DFT results

With r²SCAN+U, we obtain for VNa3Cl6 in P2_1/c, monoclinic (remark: the magnetic order is undecided) a largest site-resolved magnetic moment of 1.76 μ_B, a volume magnetization μ0M of 0.10 T and an energy gain of the FM state over the most stable alternative spin configuration of 0.0 meV per magnetic atom.

With r²SCAN+D3, we obtain for alpha-V2O5 in Pmmn a ρ of 3.47 g/cm³ and an E_hull (compound itself excluded from the hull) of -50 meV atom⁻¹. In the lab, it shows a density of 3.32 g/cm³ (293 K).

Calculations on ScSb in P6_3/mmc, hexagonal (NSP calculation) with GGA-PBE yield a ρ of 5.31 g/cm³, an E_coh of 4.35 eV atom⁻¹ and a DOS(EF) of 0.22 per eV per atom. Experiment gives ScSb (Fm-3m) a cohesive energy of 774 kJ/mol, or 4.01 eV per atom (heats of formation).

Calculations on NiSrH2O in P4/mmm, tetragonal with r2SCAN meta-GGA yield a magnetic moment per atom of 0.00 μ_B/atom.

Calculations on CuPd4Co2Li in R-3m, rhombohedral with r2SCAN meta-GGA yield a largest site-resolved magnetic moment of 2.25 μ_B, a volume magnetization μ0M of 0.55 T, a Fermi-level spin polarization magnitude of 73 % and an energy gain of the FM state over the most stable alternative spin configuration of 18 meV per magnetic atom.

With HSE06 hybrid DFT, we obtain for AlScCs2S4 in C2, monoclinic a volume per atom of 34.0 Å^3/atom.

With r2SCAN meta-GGA, we obtain for BaSeS2 in P-42_1m, tetragonal an E_form of -1.27 eV atom⁻¹.

With r2SCAN meta-GGA, we obtain for half-Heusler PbAuGd a largest site-resolved magnetic moment of 7.08 μ_B, a volume magnetization μ0M of 0.00 T, a Fermi-level spin polarization magnitude of 0.0 % and an energy gain of the FM state over the most stable alternative spin configuration of -16 meV per magnetic atom.

Calculations on Mn2CaBaAs4 in Pmn2_1, orthorhombic with r2SCAN meta-GGA yield a volume per atom of 23.4 Å^3/atom.

Calculations on Pt4RbP in P3m1, trigonal with r2SCAN meta-GGA yield a volume per atom of 27.5 Å^3/atom.

With GGA-PBE, we obtain for MoGd2O6 in P-1, triclinic an E_form of -2.89 eV atom⁻¹.

With r2SCAN meta-GGA, we obtain for TaTiB4 in P6/mmm, hexagonal an E_form of -0.93 eV atom⁻¹.

With r2SCAN meta-GGA, we obtain for NiCuK4S4 in I222, orthorhombic a ρ of 2.68 g/cm³, an E_hull (compound itself excluded from the hull) of 20 meV atom⁻¹ and an E_coh of 3.36 eV atom⁻¹.

With r²SCAN+rVV10, we obtain for BiCaO2Cl in I4mm, tetragonal a magnetic moment per atom of 0.00 μ_B/atom.

Calculations on rock salt TbP with GGA-PBE yield a volume per atom of 23.1 Å^3/atom. In the lab, it shows a volume of 23.00 Å³/atom (diffraction).

With BEEF-vdW, we obtain for V3CAs in Cmcm, orthorhombic (compare: elements) an energy of formation ΔEf at the BEEF-vdW level of -0.479 eV atom⁻¹ and a Bayesian error estimate for the energy of formation (BEEF-vdW) of 0.152 eV atom⁻¹.

With r2SCAN meta-GGA, we obtain for CsGaO2 in Ima2 a magnetic moment per atom of 0.00 μ_B/atom.

With r²SCANh, we obtain for CuMg2GaS4 in I-42m an E_form of -1.20 eV atom⁻¹.

Calculations on Pa8Ni6Sn in R-3 with r2SCAN meta-GGA yield an E_form of -0.28 eV atom⁻¹.

Calculations on Lu2Rh3Ge in Cmcm with r2SCAN meta-GGA yield a magnetic moment per atom of 0.00 μ_B/atom.

With GGA-PBE, we obtain for ZrFeOF5 in Pmc2_1, orthorhombic an E_form of -2.88 eV atom⁻¹.

With r2SCAN meta-GGA, we obtain for DyAgAs2 in P4/nmm (remark: 4f moments left out) a magnetic moment per atom of 0.00 μ_B/atom.

Calculations on U4Li3O12 in R3, rhombohedral with r2SCAN meta-GGA yield a calculated Eg (direct) of 0.42 eV.

Calculations on MnGeTe3 in R-3 with r²SCAN+rVV10 yield a largest site-resolved magnetic moment of 4.15 μ_B, a volume magnetization μ0M of 0.33 T, a Fermi-level spin polarization magnitude of 100 % and an energy gain of the FM state over the most stable alternative spin configuration of 50 meV per magnetic atom.

Calculations on FeOF in Pna2_1, orthorhombic with HSE06 hybrid DFT yield a calculated Eg (direct) of 3.65 eV.

Calculations on Al2CdTe4 in I-42m, tetragonal with r²SCAN+rVV10 yield a ρ of 5.02 g/cm³, an E_hull (compound itself excluded from the hull) of 16 meV atom⁻¹ and an E_coh of 3.23 eV atom⁻¹. Experimentally, Al2CdTe4 (defect chalcopyrite, I-4) has a density of 5.1 g/cm³ (structure uncertain).

With r2SCAN meta-GGA, we obtain for AgFe3Cr2S8 in Imm2 a calculated energy band gap of 0.00 eV.

Calculations on NaAuH2 in R-3m with r2SCAN meta-GGA yield a shear elastic modulus of 8.9 GPa and a modulus of elasticity of 24 GPa.

With PBEsol against the same mixture, we obtain for Mn3Cu2O8 in C2/m, monoclinic (compare: mixture) a PBEsol energy relative to the mixture of competing phases of 24 meV atom⁻¹.

With r²SCAN+rVV10, we obtain for Na2TiBr6 in R-3 an E_form of -1.53 eV atom⁻¹.

With GGA-PBE, we obtain for MnCo2Si in Pm-3m, cubic a magnetic moment per atom of 1.25 μ_B/atom. In the lab, MnCo2Si (L2_1 full Heusler, Fm-3m) shows a saturation moment per atom of 1.248 μB (100 K, SQUID magnetometry).

Calculations on AuCo3N in Pm-3m, cubic (double counting: fixed, kelvin: 600) with PBEsol+DMFT at 600 K with a fixed double counting yield a smaller of the magnetic-ion shares of the valence and conduction band edge states in DMFT, taken as 0 when no gap exists or a wide band sets it of 0.0 %.